Computed values

CuAsO4 (space group #82), substitutional gold impurity at the copper site, substitution level 1/4
functional: PBEsol+DMFT
largest lasting moment of a d shell in the paramagnet: 0.030 μB
largest instantaneous moment of a d shell: 0.826 μB

AlSiP (space group #8)
functional: GGA-PBEsol
volume: 20.4 Å³ per atom

Pd-Ni compound Pd3Ni (space group #12), substitutional cobalt impurity at the nickel site, substitution level 1/8
functional: GGA-PBEsol
substitution energy: -0.01 eV

WPt3Ni (space group C2/c), (010) surface, 13.7 Å film
functional: HSE
calculated band gap: 0.00 eV

BaVAsO6(11-20) slab (space group #149), 10.0-Å-thick slab
functional: HSE
mean distance to the nearest neighbour: 1.795 Å
distance between the film's outermost nuclei: 9.969 Å
shortest distance between two atoms: 1.598 Å

IrSF (space group #160)
functional: HSE06+D3(BJ)
calculated widest gap near the Fermi level: 2.372 eV
calculated gap between filled and empty levels: 2.372 eV

Heusler YAu2In
functional: DFT-LDA
density of states within about 0.2 eV of the Fermi level: 0.422 states/eV per atom
mean Fermi velocity: 8.527 10⁵ m/s

Mn-Ir compound MnIr5 (space group #65), (010) surface plane, 22.7-Å-thick slab
functional: r²SCAN
net moment: 0.38 μB per atom

ordered Y3Ag2Al0.5Ga0.5 (space group #139)
functional: GGA-PBEsol
bulk modulus: 74 GPa

PdSe2 (space group Pa-3), Be substituting for Pd, 1 in 8
functional: B3LYP
remark: doubtful
calculated widest gap near the Fermi level: 0.453 eV
calculated gap between filled and empty levels: 0.453 eV
measured: undoped PdSe2 (Pbca): band gap 0.4 eV (powder, resistivity)

Sr-Cu-Sn compound SrCu4Sn2 (space group #140), (101) surface plane, 14.0-Å-thick slab
functional: HSE
work function: 3.85 eV

In4SnO8 (space group C2/m), neutral In vacancy (4-fold site), 26-atom cell, from the pure elements
functional: r²SCAN
defect formation energy: 8.97 eV